formula  space group  system  functional  result  lab value
ilmenite-type ZnSnO3  R-3  -  PBE  lattice constant a 5.378 Å; lattice constant c 14.29 Å  a = 5.284, c = 14.091 Å (powder, X-ray diffraction)
ordered Sc0.25In0.25Al0.5N  I-4  Cd_Al defect (site 1 of 2), -1% equibiaxial strain parallel to (001), Cd doping level 25%  PBEsol  lattice constant a 4.640 Å; lattice constant c 9.665 Å; mean distance from the doped site to its 4 nearest neighbours 2.198 Å; change in volume per atom 5.065 %  -
SnSi2Ge3  P3m1  Bi_Ge defect (next to 4 Si), 1 out of 12  PBE  lattice constant a 4.155 Å; lattice constant c 10.15 Å; mean distance from the doped site to its 4 nearest neighbours 2.733 Å; change in volume per atom 3.395 %  -
C49 TiSi2  Cmcm  Ga_Si defect (12-fold site), doped with 12.5% gallium  PBEsol  lattice constant a 3.535 Å; lattice constant b 13.38 Å; lattice constant c 3.581 Å; mean distance from the doped site to its 12 nearest neighbours 2.752 Å; change in volume per atom 1.473 %  -
niobium molybdenum nitride NbMoN2  P-6m2  Sb_Mo defect, 1 out of 9  PBEsol  lattice constant a 2.916 Å; lattice constant c 5.708 Å; mean distance from the doped site to its 6 nearest neighbours 2.330 Å; change in volume per atom 2.344 %  -
Hf3S4Se2  P-3m1  -  PBE+D3(BJ)  lattice constant a 3.645 Å; lattice constant c 17.61 Å  -
Nb  I4/mmm  Zr_Nb defect, doped at 1 in 32, biaxially strained by +1.5% in the (001) plane  PBEsol  lattice constant a 3.319 Å; lattice constant c 3.236 Å; mean distance from the doped site to its 14 nearest neighbours 3.067 Å; change in volume per atom 0.504 %  -
rutile MgF2  P42/mnm  -  PBEsol  lattice constant a 4.639 Å; lattice constant c 3.062 Å  a = 4.621, c = 3.053 Å
ordered In0.5Ga0.5As0.5Sb0.5  R3m  -  PBE  lattice constant a 4.383 Å; lattice constant c 21.67 Å  -
Co  Fm-3m  -  PBE  lattice constant a 3.516 Å; density 9.005 g/cm³; mean distance to the nearest neighbour 2.486 Å; mean distance from Co to its 12 nearest neighbours 2.486 Å  a = 3.554 Å (fcc, X-ray diffraction), density 8.8 g/cm³ (fcc, 298 K)
yttrium calcium selenide Y2CaSe4  Fd-3m  -  r²SCAN  lattice constant a 11.99 Å; density 4.118 g/cm³; mean distance to the nearest neighbour 2.833 Å; mean distance from Ca to its 4 nearest neighbours 2.817 Å  Y2CaSe4 (Yb3Se4 type): density 4.47 g/cm³ (X-ray)
calcium magnesium fluoride CaMgF4  P4/mmm  Ag_Ca defect, 1 out of 4  r²SCAN  lattice constant a 3.635 Å; lattice constant c 5.276 Å; mean distance from the doped site to its 8 nearest neighbours 2.315 Å; change in volume per atom -0.456 %  -